Calculated properties

crystal & symmetry & system & measured & functional & remark & result \\
\hline
Zn2SeTe & P3m1 & -0.5% biaxial strain in the (11-20) plane & unstrained ZnSe0.5Te0.5 (alloy, F-43m): band gap = 2.3 eV & HSE & - & computed smallest direct gap 1.274 eV \\
NiAl & Pmmn, orthorhombic & at the lattice parameters of NiSi & - & GGA-PBE & - & near-Fermi-level density of states (DOS, window half-width ≈ 0.2 eV) 0.534 states/eV per atom; average electron speed at the Fermi level 5.118 10⁵ m/s \\
La₃Ti₂N₃O₄ & Immm, orthorhombic & - & - & r²SCAN & doubtful: it includes the strain energy of another functional's geometry & E_f -2.82 eV atom⁻¹ \\
Li₈SiGeO₈ & Amm2, orthorhombic & uniaxial strain ε = +0.5% along [010] & - & PET-MAD-S 1.6 (machine-learned potential) & - & strain energy 0.109 meV/atom; σ_uniaxial (tensile > 0) 0.764 GPa \\
Al₃BN₄ & P4̄3m, cubic & +2.4% biaxial strain parallel to (001) & - & GW (G0W0 from PBEsol) & - & computed band-gap energy 4.39 eV \\
SnO & Pmn2₁, orthorhombic & - & SnO (tetragonal, P4/nmm): density = 6.45 g/cm³ (298 K) & rVV10 & - & lattice constant a 3.409 angstrom; cell length b 5.889 angstrom; mass density 5.671 g/cm3; mean NN distance 2.166 angstrom; minimum first-shell distance around Sn 2.166 angstrom; longest center-to-vertex distance in the Sn coordination polyhedron 2.189 angstrom \\
LiNbO₃ & C2/m, monoclinic & - & LiNbO3 (R3c): volume = 10.62 Å³/atom (293 K, diffraction) & GGA-PBEsol & - & V/N 11.9 A^3/atom \\
La₃RuAl₂O₉ & P4/mmm, tetragonal & - & - & GGA-PBE & - & mass density 6.833 g/cm3; mean NN distance 2.073 angstrom; lattice constant a 3.876 angstrom; unit-cell edge length c 11.58 angstrom; mean Ru-site bond distance (CN = 6) 1.973 angstrom \\
TiVC2 & R-3m & - & - & MACE-MPA-0 (machine-learned potential) & - & V/N 9.5 A^3/atom \\
ordered GaTe₀.₅Se₀.₅ & R3m, rhombohedral & under 4 GPa & - & PBE+D3(BJ) & without LO-TO splitting & highest optical phonon frequency at Γ 312 cm⁻¹ \\
Sn₂LaTaO₆ & Pmm2, orthorhombic & - & - & GGA-PBEsol & - & V/N 16.6 A^3/atom \\
CoAl₃ & P4/mmm, tetragonal & - & - & r²SCAN & - & near-Fermi-level density of states (DOS, window half-width ≈ 0.2 eV) 0.396 states/eV per atom; average electron speed at the Fermi level 6.268 10⁵ m/s \\